DFT results

Within PBEsol, BiNbO4 (P-1) is found to have a lowest optical phonon at the zone centre (negative if imaginary) of 48.17 cm⁻¹, a mean electronic relative permittivity of 6.597 and a long-wavelength refractive index (mean over directions) of 2.568.

Measurements on ZrO2 (monoclinic, P21/c) find a smallest direct gap of 5.3 eV (electron energy loss spectroscopy). Within PBE0@PBE, cubic ZrO2 (Fm-3m) is found to have a calculated smallest direct gap of 6.399 eV.

Experimentally, unstrained GeTe (rhombohedral, R3m) has a highest zone-centre phonon of 123 cm⁻¹ (A1 mode, Raman). α-GeTe (#160) (-1.2% uniaxial strain along [0001]) was studied in PBE (remark: without LO-TO splitting), where its top optical phonon equals 156 cm⁻¹.

Mo5CrN6 (C2/m) was studied in SevenNet-0 (machine-learned potential), where its volume equals 10 Å³ per atom.

monoclinic Ga₇AlP₃As₅ (#8) (+1.6% biaxial strain in the (001) plane) was studied in PBEsol, where its longest distance from As to its first shell of neighbours equals 2.484 Å and its strain normal to the (001) plane equals -1.214 %.

Within PBE, tetragonal gallium aluminum nitride GaAlN₂ (#123) is found to have a bulk modulus of 233 GPa.

orthorhombic GeScInTe₄ (#67) was studied in PBE (remark: doubtful), where its energy relative to the I-4m2 order equals -6.077 meV/atom.

tetragonal tungsten molybdenum oxide WMoO₆ (#99) was studied in r²SCAN (remark: doubtful), where its mean electron mass equals 0.25 electron masses.

trigonal WMoSTe₃ (#156) was studied in rev-vdW-DF2, where its volume equals 23 Å³ per atom.

Within LDA, EuAgBi (P63/mmc) (+3% biaxial strain in the (0001) plane) (remark: doubtful) is found to have a density of states within about 0.2 eV of the Fermi level of 0.581 states/eV per atom and a spin polarisation near the Fermi level of 72.83 %.

orthorhombic yttrium scandium aluminum nitride YSc₂AlN₄ (#67) was studied in PBEsol, where its energy of formation equals -1.7 eV per atom.

Within PET-OMat-S (machine-learned potential), trigonal intermetallic InGaBi₂ (#156) is found to have an elastic constant C44 of 12.91 GPa.

Within PBE, trigonal Zn₆S₂Se₃Te (#156) (remark: doubtful: it includes the strain energy of another functional's geometry) is found to have an energy of formation of -0.6 eV per atom.

Within SevenNet-0 (machine-learned potential), monoclinic potassium lithium manganese oxide KLiMn₃O₆ (#5) (at 8 GPa) is found to have a volume of 11 Å³ per atom.

trigonal SnPb₅C₄Ge₂ (#156) was studied in PBE, where its energy of formation equals 1.0 eV per atom.

Within PBE, rutile TiO₂ (#136) (+2.25% biaxial strain in the (001) plane, other dimensions held) is found to have a mean distance to the nearest neighbour of 1.969 Å, a shortest distance from O to its first shell of neighbours of 1.969 Å and a longest distance from O to its first shell of neighbours of 2.065 Å.

Within optB88-vdW, WMo3S8 (Pmm2) (-2.4% biaxial strain in the (010) plane) (remark: doubtful) is found to have a mean electron mass of 0.70 electron masses.

orthorhombic In₈SeSTe₆ (#35) (+2% uniaxial strain along [001]) was studied in PBE, where its lattice constant a equals 7.111 Å, its lattice constant b equals 12.02 Å, its lattice constant c equals 12.34 Å, its density equals 5.650 g/cm³, its mean distance to the nearest neighbour equals 2.931 Å and its shortest distance from Te to its first shell of neighbours equals 2.850 Å.

Within HSE06@PBE, tetragonal Mg₂SSe (#115) (+3.6% biaxial strain in the (001) plane) is found to have a calculated smallest direct gap of 3.551 eV.

Within PBE, CoZr3Ni2Si3 (P3m1) (-1% biaxial strain in the (0001) plane) is found to have a density of states within about 0.2 eV of the Fermi level of 0.558 states/eV per atom, an energy relative to the unstrained cell of 1.985 meV/atom and a mean in-plane stress, positive in tension of -1.850 GPa.

orthorhombic ruthenium niobium oxide RuNbO₄ (#65) was studied in PBEsol, where its energy of formation equals -1.9 eV per atom.

In3NPAs (P3m1) was studied in PET-OMAD-S (machine-learned potential), where its lowest optical phonon at the zone centre (negative if imaginary) equals 36.79 cm⁻¹.

Within PBEsol, trigonal Zn₄S₃Se (#156) is found to have a calculated band gap of 1.6 eV.

Within PET-OMat-S (machine-learned potential), a sheet of Sb2Te3 (-2% biaxial strain in its plane) (remark: without LO-TO splitting) is found to have a top optical phonon of 179 cm⁻¹.

orthorhombic zirconium tantalum silicide ZrTaSi₂ (#26) was studied in PET-OMat-S (machine-learned potential), where its volume equals 16 Å³ per atom.

A sheet of In5GaTe2Se4 (-3% biaxial strain in its plane) was studied in PBEsol, where its hole mass (harmonic mean over directions) equals 0.215 m_e, its energy relative to the unstrained cell equals 15.82 meV/atom and its mean in-plane stress, positive in tension equals -2.341 N/m.

Within PBE, monoclinic vanadium manganese silicide VMn₂Si₁₂ (#15) is found to have a net moment of 0.1 μB per atom.

cubic LaSnAlTiO₆ (#216) (-1% uniaxial strain along [111]) was studied in PBE (remark: doubtful: the cell's symmetry or starting geometry may have kept it from a lower structure), where its mean distance to the nearest neighbour equals 2.076 Å, its shortest distance from Al to its first shell of neighbours equals 1.910 Å, its longest distance from Al to its first shell of neighbours equals 1.910 Å and its mean transverse strain equals 0.249 %.

alpha-As (at 2 GPa, started as R-3m) was studied in PET-OMat-S (machine-learned potential) (remark: doubtful: it includes the strain energy of another functional's geometry), where its enthalpy relative to the Cmce structure equals -43.95 meV/atom.

NbMn₂ Laves phase (spins ferromagnetic) was studied in PBEsol, where its net moment equals 0.2 μB per atom.

Experimentally, MgSiN2 (Pna21) has a = 5.282, b = 6.459, c = 4.986 Å (293 K, powder XRD, on the paper's own axes) and a density of 3140 kg/m³, or 3.14 g/cm³ (ceramic, 300 K). Within PBEsol, orthorhombic MgSiN₂ is found to have a lattice constant a of 5.278 Å, a lattice constant b of 6.473 Å, a lattice constant c of 4.996 Å, a density of 3.129 g/cm³, a mean distance to the nearest neighbour of 1.827 Å and a shortest distance from Mg to another atom of 2.071 Å.

cubic magnesium vanadium nitride Mg₄VN₄ (#215) (+2.4% biaxial strain in the (110) plane) was studied in PET-OMat-S (machine-learned potential), where its volume equals 13 Å³ per atom.